With r2SCAN, we obtain for Zn2STe in No. 160 (+1.5% uniaxial deformation along [0001]) a theoretical E_g^dir of 0.750 eV. Calculations on KCaCO3F in No. 187 (biaxial ε_∥ = +1%, (0001) plane) with PBE yield a theoretical E_g^dir of 4.320 eV. With HSE06@PBE, we obtain for InGaAlP3 in P3m1 a theoretical E_g^dir of 1.971 eV. Calculations on stishovite (SiO2) in No. 136 (+3% uniaxial deformation along [100]) with PBE yield a theoretical E_g^dir of 5.110 eV. Experiment gives unstrained SiO2 (P42/mnm) an optical gap of 8.75 eV (single crystal, 290 K, optical absorption threshold). Calculations on ZnSnPbCl6 in No. 149 with PBEsol yield a theoretical E_g^dir of 1.509 eV. Calculations on InGaAs2 in No. 156 (+1.6% (0001) biaxial strain, out-of-plane dimension fixed) with r2SCAN (remark: doubtful: the gap is so narrow that the bands may be crossed or inverted) yield a theoretical E_g^dir of 0.045 eV. In the lab, Ga0.5In0.5As (alloy, F-43m) shows a band gap of 0.72 eV (polycrystal, 300 K, direct, n = 5e16 to 2.5e18 cm-3, photoconductivity). With HSE06@PBE, we obtain for cubic perovskite PbSnO3 in No. 221 (under 2 GPa pressure) a theoretical E_g^dir of 4.145 eV. Measurements on PbSnO3 (Fd-3m) at ambient pressure find a band gap of 2.8 eV (powder, UV-vis diffuse reflectance). With HSE06@PBE, we obtain for CdPb4S5 in No. 187 a theoretical E_g^dir of 1.714 eV. Calculations on Ca3PbSe4 in No. 47 with LDA yield a theoretical E_g^dir of 1.889 eV. With PBE0, we obtain for W2MoSi6 in No. 21 (biaxial ε_∥ = +0.5%, (001) plane) a theoretical E_g^dir of 1.648 eV. Calculations on LaYAl2O6 in No. 155 (biaxial ε_∥ = -0.8%, (0001) plane) with HSE06@PBE yield a theoretical E_g^dir of 6.708 eV. With HSE06@PBE, we obtain for Zn4InGaO7 in No. 194 a theoretical E_g^dir of 2.669 eV. Calculations on GaAl2BAs4 in No. 156 with vdW-DF2 yield a theoretical E_g^dir of 0.215 eV. Calculations on InAlSb2 in No. 156 (sheared by +1.8% between the [11-20] and [0001] axes) with GW (G0W0@LDA) yield a theoretical E_g^dir of 0.845 eV. Calculations on ZrSiC2 in No. 160 (biaxial ε_∥ = +2.4%, (0001) plane) with LDA yield a theoretical E_g^dir of 1.056 eV. With PBEsol, we obtain for a two-dimensional crystal of ScTeCl (in the GaTeCl lattice) a theoretical E_g^dir of 1.926 eV. Calculations on BaSrTi2O6 in No. 160 (biaxial ε_∥ = -0.75%, (0001) plane) with PBEsol yield a theoretical E_g^dir of 2.019 eV. In the lab, BaSrTi2O6 (alloy, Pm-3m) shows a smallest direct gap of 3.96 eV (film, optical transmittance). Calculations on GeSi2N4 in Cc (+2% biaxial strain in the (001) plane, other dimensions held) with mBJ yield a theoretical E_g^dir of 3.959 eV. Calculations on a two-dimensional crystal of CuBr (in the CuI lattice) with LDA yield a theoretical E_g^dir of 1.515 eV. Calculations on Ge2ZrO6 in Immm with HSE06@PBE yield a theoretical E_g^dir of 2.347 eV. Calculations on HgZnSeTe in No. 160 (-3% (10-10) biaxial strain, out-of-plane dimension fixed) with r2SCAN (remark: doubtful) yield a theoretical E_g^dir of 0.177 eV. With HSE06+SOC, we obtain for GeS in No. 160 a theoretical E_g^dir of 0.724 eV. Measurements on GeS (Pnma) find a smallest direct gap of 1.59 eV (single crystal, 295 K, photoreflectance). Calculations on cubic Ca3AsI3 in No. 221 with GW (G0W0@PBE) yield a theoretical E_g^dir of 2.451 eV. With MS2, we obtain for a two-dimensional crystal of SnSe (in the GeSe lattice) a theoretical E_g^dir of 1.394 eV.